With SevenNet-l3i5 (machine-learned potential), we obtain for BiNbO4 (space group Cmc21) a cell volume per atom of 14.6 Å³/atom. As measured, BiNbO4 (P-1) has a volume of 13.55 Å³/atom (diffraction).
With DFT (PBEsol), we obtain for Mg₂GeSiN₄ (space group I-4) a cell volume per atom of 11.2 Å³/atom.